Calculated properties

Sn3TiTe7S [Pm] was studied in HSE12, where its calculated energy gap equals 0.0 eV. SnAl2Ru3 [P-3m1] (same cell size and shape as Fe3Al2Sn) was studied in HSE06, where its calculated energy gap equals 0.0 eV. LaAlIn2O6 [R-3] was studied in HSE06, where its calculated energy gap equals 4.1 eV. Within HSE06, GaAuSTe [I212121] (same cell size and shape as AgGaSTe) is found to have a calculated energy gap of 0.6 eV. Sr3Ti2SnO9 [P-3m1] (-1.2% uniaxial strain along [11-20]) was studied in GW (G0W0@r²SCAN), where its calculated energy gap equals 4.4 eV. Within WC, Nb6As5P [P-62m] is found to have a calculated energy gap of 0.0 eV. BaSiS3 [C2/m] (on the lattice of BaSiSe3) was studied in HSE06, where its calculated energy gap equals 4.0 eV. SnMg2SiN4 [I-42m] (at 15 gigapascals) was studied in HSE06, where its calculated energy gap equals 3.2 eV. Measurements on unstrained CdTe (F-43m) find a band gap of 1.56 eV (bulk). cadmium telluride (biaxially strained by +2% in the (110) plane) was studied in HSE06, where its calculated energy gap equals 1.3 eV. KTlSr2Br6 [R3] was studied in HSE06, where its calculated energy gap equals 5.2 eV. Pt6Fe3Sc2Zr [C2/m] was studied in PBEsol, where its calculated energy gap equals 0.0 eV. Ru2HfSi2 [I4/mmm] (same cell size and shape as HfNi2Si2) was studied in HSE12s+SOC, where its calculated energy gap equals 0.0 eV. HfScS [P4/nmm] was studied in HISS, where its calculated energy gap equals 0.0 eV. AlCuAu4 [Cmmm] was studied in HSE06, where its calculated energy gap equals 0.0 eV. In2Ga3P3Te2Se [Pmm2] was studied in HSE06, where its calculated energy gap equals 1.0 eV. GaAgMg2Ba [I4mm] was studied in AM05 (remark: doubtful: it relaxed to a cell whose proportions differ from the given one's by over 8%), where its calculated energy gap equals 0.0 eV. Within PBEsol, VW3 [Fm-3m] is found to have a calculated energy gap of 0.0 eV. SrNaP [F-43m] was studied in rMGGAC, where its calculated energy gap equals 2.4 eV. In experiments on AlNb2C (P63/mmc), the band gap is 0 eV (MAX phase, a metal, no gap). AlNb2C MAX phase [P63/mmc] was studied in WC, where its calculated energy gap equals 0.0 eV. AlLaTe2 [Pm] (-3.6% strain along the [001] axis, no transverse cell relaxation) was studied in evGW@r²SCAN, where its calculated energy gap equals 0.8 eV. lead sesquioxide [P21/c] (at 16 gigapascals) was studied in HSE06, where its calculated energy gap equals 1.9 eV. Within PBEsol, MgCaRb2F6 [Fm-3m] (at 3 gigapascals) is found to have a calculated energy gap of 7.2 eV. GaScZnSe3Te [P1] was studied in HSE06, where its calculated energy gap equals 2.5 eV. Within vdW-DF2, AlIn2Sc [P4/mmm] is found to have a calculated energy gap of 0.0 eV. In6P3AsSb2 [P3m1] (-0.5% uniaxial strain along [1-100]) was studied in PBEsol, where its calculated energy gap equals 0.0 eV. Within AM05, Al2Ga3AsSb4 [Imm2] is found to have a calculated energy gap of 0.3 eV. Within r2SCAN, TaTiSi2C4 [P3m1] is found to have a calculated energy gap of 0.0 eV. Measurements on Mg0.25Zn0.75O (alloy, wurtzite, P63mc) find a band gap of 3.8 eV (film, 300 K, optical absorption). Within WC, ordered Mg0.25Zn0.75O [Amm2] is found to have a calculated energy gap of 1.2 eV. Within evGW@r²SCAN, Al2SSe2 [Imm2] is found to have a calculated energy gap of 4.1 eV. Within r2SCAN, VMoGe4 [Cmmm] is found to have a calculated energy gap of 0.0 eV. Bi2LaO4I [P4/mmm] was studied in LDA, where its calculated energy gap equals 1.2 eV. AuCs5I4 [I4/mmm] was studied in HSE06, where its calculated energy gap equals 3.4 eV.